Simulation summary

At the mBEEF level, a (110)-oriented surface of Ag3Br2Cl2 (P-1) (d_slab = 9.2 Å) shows a work function of 6.6 eV. When TaS2 (P-3m1) is measured, the work function is 5.2 eV. At the r2SCAN+D3(BJ) level, a 2D sheet of 4Hb-TaS2 (1-layer) shows a work function of 5.1 eV. According to PBEsol, a (100) slab of Sc2AlN3 (approx. thickness: 11 Å, orientation: {211} (parent cubic basis), substitution: Ga for outermost Sc) has a work function of 4.8 eV. At the HSE06 level, a (110)-oriented surface of Sr3Cu4Al2 (C2/m) (d_slab = 8.0 Å) shows a work function of 2.8 eV. According to PBEsol, a (10-10)-oriented surface of BaPdAg2In4 (R-3m) (d_slab = 6.7 Å) has a work function of 3.8 eV. At the HSE06 level, the (010) surface of PtCu2Al (C2/m) (8.3 Å film) shows a work function of 4.4 eV. At the HSE06 level, a (100)-oriented surface of Au4ZnGe (Fddd) (d_slab = 9.4 Å) shows a work function of 4.6 eV. According to r2SCAN+D3(BJ), a (11-20)-oriented surface of La3ZnN (R-3c) (d_slab = 10.6 Å) has a work function of 2.2 eV. According to optB88-vdW, the (100) surface of La3IrPt (C2/m) (14.2 Å film) has a work function of 1.9 eV. At the PBEsol level, a (0001) slab of Co3Zn2Ge2 (~13 Å thick, indexed on the ordered crystal's axes, outermost Zn replaced by Cd) shows a work function of 3.9 eV. According to r2SCAN, a (100)-oriented surface of Y2Pt6Si (C2/m) (d_slab = 9.3 Å) has a work function of 4.1 eV. According to r2SCAN+rVV10, the (100) surface of Cu2Ru3O8 (C2/m) (4.7 Å film) (remark: doubtful) has a work function of 5.4 eV. According to r2SCAN, N on the Se site (site 4 of 5) in a sheet of ordered PtS0.75Se1.25 (x_N = 20%) (remark: doubtful) has a work function of 5.2 eV. At the HSE06 level, a (001)-oriented surface of Ti3ZnAl (Cmcm) (d_slab = 7.8 Å) shows a work function of 3.8 eV. At the r2SCAN level, a (010) film of SrAg2In5 (about 12 Å thick (on the ordered crystal's own axes), with Ga for the outermost In) shows a work function of 4.1 eV. According to r2SCAN, a (100)-oriented surface of Sr2Ag2In (C2/c) (d_slab = 10.2 Å) has a work function of 2.5 eV.